According to PBE+D3(BJ), a sheet of WSSe (P3m1) (2 layers) has a conduction band minimum below the vacuum level of 3.41 eV.
At the r2SCAN+rVV10 level, a two-dimensional structure of epsilon-GaTe (1 ML) shows a conduction band minimum below the vacuum level of 3.77 eV.
According to PBE+D3(BJ), a two-dimensional structure of BiSbI6 (P312, #149) (2-layer slab) has a conduction band minimum below the vacuum level of 3.99 eV.
According to rSCAN, a (100)-oriented film of ScIn3Te4 (~8 Å thick, outermost Te replaced by Se) has a conduction band minimum below the vacuum level of 4.69 eV.
At the r²SCAN level, the (110) MgHfN2 surface (I-42d, #122) (t_film = 8.6 Å) shows a conduction band minimum below the vacuum level of 2.43 eV.
According to optB88-vdW, a two-dimensional structure of ordered InSe0.5S0.5 (P63mc, #186) (1 ML) (remark: doubtful) has a conduction band minimum below the vacuum level of 4.88 eV.
According to PBE, the (100) LiZnPS4 surface (I-4, #82) (t_film = 14.3 Å) has a conduction band minimum below the vacuum level of 3.44 eV.
At the PBE level, the (11-20) surface of MgPbSSe (R3m) (6.1 Å film) shows a conduction band minimum below the vacuum level of 3.78 eV.
According to HSE06, the (11-20) MgCd2O3 surface (P3m1, #156) (t_film = 3.5 Å) has a conduction band minimum below the vacuum level of 3.44 eV.
According to r²SCAN, the (110) surface of zinc-blende TiC (F-43m) (10.0 Å film) has a conduction band minimum below the vacuum level of 3.27 eV.
Experimentally, Ga2O3 (β) has an electron affinity of 4 eV (bulk). At the PBE level, the (10-11) corundum-type Ga2O3 surface (t_film = 8.4 Å) shows a conduction band minimum below the vacuum level of 5.56 eV.
At the PBE level, the (110) surface of SnGeO4 (I41md) (9.4 Å film) shows a conduction band minimum below the vacuum level of 6.46 eV.
According to PBE, a (110)-oriented film of InAs (~13 Å thick, outermost As replaced by P) has a conduction band minimum below the vacuum level of 4.38 eV.
Experiment gives GeSe (Pnma) an electron affinity of 4.27 eV (ionisation energy less the band gap). At the rev-vdW-DF2 level, a two-dimensional structure of orthorhombic GeSe (2-layer slab) shows a conduction band minimum below the vacuum level of 3.70 eV.
According to LDA, the (111) surface of antifluorite Mg2Sn (Fm-3m) (7.9 Å film) has a conduction band minimum below the vacuum level of 3.34 eV.
According to HSE06@PBE, a two-dimensional structure of PbSnO2 (P21/m, #11) (1 ML) has a conduction band minimum below the vacuum level of 1.93 eV.